Calculated properties

HSE06@PBE gives ZrGeSi$_{2}$O$_{8}$ [Imm2] a calculated smallest direct gap of 4.653 eV.

PET-OMat-S (machine-learned potential) predicts that Ba$_{2}$ZrSnO$_{6}$ [Fm$\bar{3}$m] (under 2 GPa) has a volume of 14.7 Å³/atom.

rev-vdW-DF2 predicts that HfTaB2 [P4/mmm] has a calculated band gap of 0.00 eV.

PET-OMAD-S (machine-learned potential) gives ordered InP$_{0.5}$Sb$_{0.5}$ [R3m] a volume of 29.8 Å³/atom.

DFT-PBEsol predicts that TaWAl [P-6m2] (remark: doubtful: the cell is unstable against strain in DFT) has an elastic constant C11 of 361.4 GPa, an elastic constant C12 of 176.1 GPa, an elastic constant C13 of 52.31 GPa, an elastic constant C33 of 446.0 GPa and an elastic constant C44 of -62.38 GPa.

SevenNet-0+D3(BJ) (machine-learned potential) gives ordered MoS$_{0.5}$Se$_{1.5}$ [P3m1] ((0001)-plane biaxial strain: -1.5%) an energy relative to the unstrained cell of 6.267 meV/atom and a mean in-plane stress, positive in tension of -3.515 GPa.

DFT (LDA) gives Sr$_{2}$In$_{2}$AlPb [P3m1] (uniaxial strain ε = +3.6% along [1$\bar{1}$00]) a density of states within about 0.2 eV of the Fermi level of 0.450 states/eV per atom, an energy relative to the unstrained cell of 4.489 meV/atom and a uniaxial stress, positive in tension of 0.894 GPa.

MACE-MPA-0 (machine-learned potential) gives Sr$_{2}$TiSnO$_{6}$ [Fm$\bar{3}$m] an energy of formation of -2.82 eV/atom.

DFT-PBE predicts that B1 ZnO ((001)-plane biaxial strain: +0.5%) has a calculated band gap of 0.86 eV. As measured, unstrained ZnO (phase not stated) has a band gap of 3.37 eV (bulk literature value).

DFT-PBE predicts that K2BiNbS6 [P4/m] (at 6 GPa) has a volume of 22.3 Å³/atom.

MACE-MPA-0 (machine-learned potential) gives ordered MgS$_{0.5}$Se$_{0.5}$ [R$\bar{3}$m] a bulk modulus of 69 GPa.

DFT-PBEsol predicts that calcite-type FeCO$_{3}$ (ferromagnetic) has a volume of 9.4 Å³/atom. When FeCO3 (R-3c) is measured, the volume is 9.75 Å³/atom (diffraction).

PBE+D4 predicts that cinnabar-type HgTe has a volume of 30.3 Å³/atom. Measurements on HgTe (F-43m) find a volume of 33.50 Å³/atom (diffraction).

DFT-PBE gives MgCd$_{2}$Zn$_{3}$O$_{6}$ [P3m1] (under biaxial strain of +2% in the (0001) plane, other dimensions fixed) a mean electron mass of 0.13 m_e.

DFT-r2SCAN gives ZrNbTi2Si4 [Pmmm] (at 2.5 GPa) a density of states within about 0.2 eV of the Fermi level of 0.501 states/eV per atom.

PET-OMat-S (machine-learned potential) predicts that CuPt-ordered GaP$_{0.5}$As$_{0.5}$ (lattice parameters set to Al$_{2}$PAs values) has a bulk modulus of 68 GPa.

HSEsol predicts that a 2D sheet of InSbSeTe$_{2}$ (in-plane ε$_{xx}$ = ε$_{yy}$ = -0.5%) (remark: doubtful) has an electron affinity of 4.81 eV.

DFT (LDA) gives Hf$_{5}$NbN$_{6}$ [P$\bar{3}$m1] ((0001)-plane biaxial strain: -0.5%) a volume of 11.0 Å³/atom.

GFN1-xTB (tight binding) predicts that Al5NP4 [Imm2] (-0.8% uniaxial strain along [010]) has a volume of 19.5 Å³/atom.

DFT-PBEsol gives TaTiW5Mo [R3m] a density of states within about 0.2 eV of the Fermi level of 0.550 states/eV per atom.

DFT-PBEsol predicts that Pb$_{3}$SnS$_{4}$ [Cmmm] has a density of 7.160 g/cm³, a mean distance to the nearest neighbour of 2.913 Å, a lattice constant a of 8.295 Å, a lattice constant b of 11.72 Å, a lattice constant c of 4.144 Å and a mean distance from the S site to its 6 nearest neighbours of 2.931 Å.

DFT-PBE predicts that niningerite (MgS) ((001)-plane biaxial strain: +1.5%) has a lowest optical phonon at the zone centre (negative if imaginary) of 190.6 cm⁻¹, a mean electronic relative permittivity of 5.379, a long-wavelength refractive index (mean over directions) of 2.319 and a birefringence (extraordinary less ordinary index) of -0.013. In experiments on unstrained MgS (Fm-3m), the refractive index is 2.271 (at 589 nm, 298 K). In experiments on unstrained MgS (rock-salt, Fm-3m), the electronic permittivity is 5.11.

DFT-r2SCAN gives MnTe [Cmcm] (+4.5% biaxial strain in the (001) plane) (remark: doubtful: it relaxed to a cell whose proportions differ from the given one's by over 8%) a net moment of 0.00 μB/atom.

DFT-PBEsol predicts that RuWO$_{5}$ [Amm2] ((100)-plane biaxial strain: -1.5%) has a volume of 12.4 Å³/atom.

DFT-PBE predicts that hexagonal diamond Si ((10$\bar{1}$0)-plane biaxial strain: +1%) (remark: without LO-TO splitting) has a top optical phonon of 493 cm-1. In experiments on unstrained Si (4-layer polytype, P63/mmc), the highest zone-centre phonon is 516 cm⁻¹ (powder, Raman at room temperature).

DFT-PBEsol gives ordered Mg$_{0.5}$Zn$_{0.5}$Te [R3m] a density of 4.675 g/cm³, a mean distance to the nearest neighbour of 2.671 Å, a lattice constant a of 4.407 Å, a lattice constant c of 21.85 Å and a mean distance from the Te site to its 4 nearest neighbours of 2.711 Å.

GFN1-xTB (tight binding) predicts that Al8As7Sb [Pm] (+1.2% uniaxial strain along [010]) has a volume of 22.2 Å³/atom.

DFT-PBEsol predicts that Ga$_{5}$AlAs$_{6}$ [P31m] has a density of 5.023 g/cm³, a mean distance to the nearest neighbour of 2.450 Å, a lattice constant a of 6.918 Å, a lattice constant c of 6.583 Å and a mean distance from the As site to its 4 nearest neighbours of 2.453 Å.

MEAM (force field) gives MnFeCo$_{2}$ [Cmm2] (remark: without LO-TO splitting) a top optical phonon of 297 cm-1.

rVV10 gives α-GeS a volume of 22.2 Å³/atom. Measurements on it find a volume of 20.54 Å³/atom (diffraction).

MACE-MPA-0 (machine-learned potential) gives rock-salt InN [Fm-3m] (-0.75% biaxial strain in the (001) plane) an energy relative to the unstrained cell of 1.348 meV/atom and a mean in-plane stress, positive in tension of -2.281 GPa.

DFT-PBE gives Ca$_{2}$ZrSnO$_{6}$ [P4/mmm] a lowest optical phonon at the zone centre (negative if imaginary) of -138.5 cm⁻¹.